Simulation summary

Compound	Space group	System	Method	Remark	Result	measured
silicon dioxide	C2/c	ε_biax = -0.8% in the (010) plane	PBE	-	computed direct gap E_g,dir 5.602 eV	unstrained SiO2 (P42/mnm): optical gap = 8.75 eV (single crystal, 290 K, optical absorption threshold)
PbSnSTe	C2/m	-	PET-MAD-S 1.6 (machine-learned potential)	-	average volume per atom 29.6 Å^3/atom	-
NiCuAl2	P4/mmm	ε_biax = +1.2% in the (001) plane	PBEsol	doubtful	ε_⊥ (normal to the (001) plane) -1.528 %	-
sulvanite copper tantalum sulfide	-	-	r2SCAN+D3(BJ)-ATM	-	average volume per atom 20.3 Å^3/atom	-
ordered Ta0.75Nb0.25NO	Cm	ε_biax = +3% in the (001) plane	PBEsol	-	orientationally averaged effective hole mass (harmonic average) 1.934 mₑ; E_strained − E_unstrained 33.28 meV/atom; ⟨σ_∥⟩ (tension positive) 12.87 GPa	-
baddeleyite-type NbNO	P21/c	-	PBEsol	-	computed direct gap E_g,dir 1.704 eV	NbNO (P21/c): band gap = 2.1 eV (film)
Ta3Hf2C5	C2/m	-	PBE	-	near-Fermi-level density of states (DOS, window half-width ≈ 0.2 eV) 0.267 states/eV per atom	-
wurtzite AlN	P63mc	-	vdW-DF-C09	-	average volume per atom 10.6 Å^3/atom	volume = 10.43 Å³/atom (diffraction)
ordered Ge0.25Si0.75	P-4m2	ε_biax = -1.5% in the (100) plane	PBE	-	computed energy gap 0.30 eV	-
double perovskite Ba2ZnMoO6	-	-	PBE	-	computed energy gap 2.28 eV	-
ordered Hf0.2Ti0.8N	Immm	shear strain of +3.6% between the [010] and [001] directions	PBE	-	mean nearest-neighbour (NN) spacing 2.133 Å; minimum distance from N to its nearest neighbors 2.116 Å; longest N bond length in the first coordination shell 2.209 Å	-
ordered Hf0.5Ti0.5O2	Pnc2	ε_biax = -1.2% in the (001) plane	PBEsol	-	average volume per atom 11.0 Å^3/atom	-
molybdenum ditelluride	-	2D sheet	PBEsol	-	computed energy gap 1.10 eV	-
ordered PtIn1.5Ga0.5	P-4m2	P = 4.5 GPa	PW91	-	near-Fermi-level density of states (DOS, window half-width ≈ 0.2 eV) 0.391 states/eV per atom	-
Zn3GeO4	R3m	-	r2SCAN+rVV10	-	average volume per atom 12.1 Å^3/atom	-
W2MoO9	Cmmm	+1.6% (001) biaxial strain, out-of-plane dimension fixed	PW91	-	E_strained − E_unstrained 10.46 meV/atom; ⟨σ_∥⟩ (tension positive) 6.627 GPa	-